DFT results

PET-OMat-S (machine-learned potential) run on GeBi2Te4, nanosheet, biaxially strained in plane by +2% (remark: without LO-TO splitting) finished: highest Γ-point phonon frequency = 138 cm^-1
PET-OMat-S (machine-learned potential) run on TaTi3Ge4Si4 (#5) finished: V/N = 15.3 Å³/atom
DFT-r2SCAN run on C5Si (#156), (0001) plane strained biaxially by +1.5% finished: direction-averaged hole mass m_h (harmonic mean) = 0.484 m_e, strain energy = 7.713 meV atom⁻¹, mean in-plane stress σ_∥ (positive = tensile) = 11.34 GPa
DFT-PBEsol run on Ta6MnCoC8 (C2/m), +1% biaxial strain in the (100) plane finished: unit-cell edge length a = 11.89 Å, b-axis lattice constant = 4.443 Å, lattice parameter c = 6.413 Å, density = 13.19 g/cm^3, mean distance to the closest neighbouring atom = 1.879 Å, shortest bond length from Co to its first coordination sphere = 2.066 Å
SevenNet-0 (machine-learned potential) run on K2PbO3 (Cmcm) (remark: without LO-TO splitting) finished: highest Γ-point phonon frequency = 569 cm^-1
DFT-PBEsol run on MnHgTe2 (#160) (remark: not the ground state) finished: formation energy = -0.01 eV atom⁻¹
DFT-PBE run on Nb2Ti2CN (Pm) finished: formation energy = -0.89 eV atom⁻¹
rev-vdW-DF2 run on Ge2BiSb3Se8 (#21) (remark: doubtful: it includes the strain energy of another functional's geometry) finished: formation energy = -0.18 eV atom⁻¹
bond-order (force field) run on gallium arsenide, uniaxial [110] strain of +3% finished: strain energy = 6.674 meV atom⁻¹, axial stress under uniaxial loading (tensile positive) = 3.145 GPa
DFT (LDA) run on Si2GeSn (R3m), +2.4% uniaxial strain along [1-100] finished: V/N = 24.3 Å³/atom
DFT-PBEsol run on BaSrPt2O6 (#187) finished: calculated smallest direct gap = 1.911 eV
DFT-PBE run on trigonal lithium niobate, (11-20) plane strained biaxially by +1.2% finished: V/N = 11.1 Å³/atom [experiment: unstrained LiNbO3 (R3c): volume 10.62 Å³/atom (293 K, diffraction)]